Calculated properties

With DSH, we obtain for Ba2WO3F4 (Cc) a computed widest band gap in the vicinity of the Fermi level of 7.425 eV and a computed energy gap between occupied and unoccupied states of 7.425 eV.
With TASK, we obtain for a sheet of ZrSnSe4 (P21/m) (2 layers) a conduction-band effective mass of 0.68 m0.
With vdW-DF-cx, we obtain for CuAl2-type Ta2Ni (I4/mcm) a density of states within about 0.4 eV of the Fermi energy of 0.916 states/eV per atom.
Calculations on LaMo2Si2C (P4/mmm) with LDA yield a density of states within about 0.4 eV of the Fermi energy of 0.534 states/eV per atom.
Calculations on WMoSTe3 (P21/m) with TPSS (remark: doubtful: it includes the strain energy of another functional's geometry) yield a ΔE_f of -0.30 eV/atom.
With r2SCAN, we obtain for CaZrGeO5 (P-1) a computed widest band gap in the vicinity of the Fermi level of 4.530 eV and a computed energy gap between occupied and unoccupied states of 4.530 eV.
Calculations on a (010) slab of ScCoP (Pnma) (5.6 Å thick) with MACE-MPA-0 (machine-learned potential) yield a specific surface energy of 2.02 J/m2.
With rVV10, we obtain for a sheet of AsSe2 (C2/m) (1 layer) a conduction-band effective mass of 0.34 m0.
With optB88-vdW, we obtain for an isolated sheet of NbSn3S8 (C2/m) (2 ML) (remark: doubtful: the cells may differ in a second way, such as a distortion that only some of them made, so their differences needn't come from the stated change) a work function of 6.18 eV.
With r²SCAN+SOC, we obtain for cesium on the barium site in BaY2O4 (Fd-3m) (1 of 8 replaced) a substitutional energy of 5.37 eV.
With PBEsol, we obtain for La3Zn2Ga (Cmmm) a Debye temperature (elastic) of 215.9 K.
Calculations on a neutral tin vacancy in BaSrZn2Sn2 (P-3m1) (24 atoms per supercell, pure elements as reference) with LDA (remark: doubtful: it includes the strain energy of another functional's geometry) yield a defect formation enthalpy ΔH_f of 3.39 eV.
Calculations on a neutral antimony antisite on the titanium site in Zr3Ti3NiSb2 (P31m) (27-atom simulation cell) with r2SCAN yield a density of states within about 0.4 eV of the Fermi energy of 0.795 states/eV per atom.
With evGW0@r²SCAN, we obtain for a neutral sulfur interstitial in Ba4Bi2S (C2/m) (28-atom simulation cell) a computed widest band gap in the vicinity of the Fermi level of 0.773 eV and a computed energy gap between occupied and unoccupied states of 0.773 eV.
With HSE06, we obtain for a (110) slab of Y2ZnIn (Fm-3m) (7.7 Å thick) (remark: doubtful: it includes the strain energy of another functional's geometry) a specific surface energy of 1.06 J/m2.
Calculations on oP10-CrB4 with LDA yield a density of states within about 0.4 eV of the Fermi energy of 0.125 states/eV per atom.
Calculations on Re substituting for Pd (site 2 of 2) in TiAl3-type Pd3In (I4/mmm) (1 in 24) with optPBE-vdW (remark: doubtful: it includes the strain energy of another functional's geometry) yield a substitutional energy of 2.57 eV.
With PBEsol+U, we obtain for VMoO5 (P4/n) a largest single-site spin moment (m_max) of 0.983 μ_B. In experiments on it, the ordered moment is 0.41 μB (for V, 2 K, neutron powder diffraction).
Calculations on Hf3AuN (Pm-3m) with r2SCAN yield an a of 4.385 Å.
Calculations on a neutral Mg-on-Zn antisite (site 1 of 4) in MgHgZn4S6 (P3m1) (36-atom cell) with HSE06 yield a computed widest band gap in the vicinity of the Fermi level of 2.097 eV and a computed energy gap between occupied and unoccupied states of 2.097 eV.
Calculations on MnAu8Cu2 (C2/m) with HISS yield a density of states within about 0.4 eV of the Fermi energy of 0.226 states/eV per atom, an electron spin polarization in an energy window around E_F of -2.21 % and a largest single-site spin moment (m_max) of 4.568 μ_B.
With vdW-DF-C09, we obtain for the (100) surface of LaRh2SbAs (P4/nmm) (4.4 Å film) a density of states within about 0.2 eV of the Fermi energy of 0.554 states/eV per atom.
Calculations on a neutral Si-on-Ge antisite (4-fold site) in GeSiC3 (Cm) (30-atom cell) with LDA yield a density of states within about 0.4 eV of the Fermi energy of 0.121 states/eV per atom.
With r2SCAN, we obtain for a sheet of MoReS4 an electron affinity χ of 4.43 eV.